Calculated properties

Crystal; Space group; Case; experiment; Method; Remark; Result
Bi2 F12 Mg1; P-1; -; -; rVV10; -; electron effective mass m* 0.86 m_0
Hf2 S1; P63/mmc; -; a = 3.377, c = 11.851 Å (powder, X-ray diffraction); DFT (r2SCAN); -; "lattice constant a 3.379 Å; cell length c 11.76 Å"
S3 Sc2; Fddd; Au_Sc (site 1 of 2), 1 out of 16; -; PET-OMat-S (machine-learned potential); -; energy of substitution 6.02 eV
Hg1 I2; -; free-standing 2D crystal; -; DFT (r2SCAN); -; VBM depth below vacuum 6.72 eV
Mg3 N3 W1; Cmcm; -; -; DFT (r2SCAN); -; "lattice constant a 8.423 Å; length of lattice vector b 8.619 Å; cell length c 4.428 Å; theoretical density 6.174 g/cm3; mean nearest-neighbour (NN) spacing 2.031 Å; shortest interatomic distance 1.950 Å"
Al1 Cu1 Te2; I-42d; Zn_Cu, 1 out of 8; -; DFT (r2SCAN); -; energy of substitution 1.07 eV
vacancy-ordered double perovskite Cs2SnBr6; Fm-3m; (111) facet, d_slab = 6.2 Å; -; r2SCAN+D3(BJ); -; VBM depth below vacuum 6.59 eV
Ru4Rh3Ni; P-6m2; (11-20) surface, 6.7 Å film; -; DFT (PBEsol); -; net magnetization 0.10 μB/atom
Li2TlAsI6; R-3; (11-20) surface, 10.8 Å film; -; HSE12s; -; calculated E_g (direct) 2.519 eV
B6 V2 W1; P6/mmm; Va_V^×, calculated in a cell of 27 atoms; -; PBEsol+DMFT; -; "maximum long-time d-shell magnetic moment in the paramagnetic phase 0.183 Bohr magnetons; largest instantaneous d-electron local moment 1.792 Bohr magnetons"
Ge4 Pd3 Ru1; Pm; -; -; revTPSS; -; DOS within ~0.4 eV of E_F 0.337 states/eV per atom
C3 Hf2 Nb2; C2/m; -; -; DFT (PBEsol); -; E_f -0.82 eV per atom
SnTiNb2S8; Cm; sheet, 1 layer; -; HSE06+D3(BJ); -; DOS within ~0.2 eV of E_F 0.258 states/eV per atom
Br1 H1 I1 Y1; P-6m2; Hf_Y (site 2 of 2), 1 out of 8; -; optB88-vdW; doubtful: it includes the strain energy of another functional's geometry; energy of substitution 3.20 eV
Sb5Se8; F-43m; (001) surface, 5.8 Å film; -; hybrid DFT (HSE06); -; calculated bandgap energy 0.00 eV
Ca2 Pt3 Rh1 Si4; C222; Sr_Ca, 1 out of 6; -; DFT (r2SCAN); -; "lattice constant a 5.825 Å; length of lattice vector b 5.830 Å; cell length c 10.13 Å; average bond length at the dopant site (16 nearest neighbors) 3.230 Å; relative change in volume per atom 0.942 %"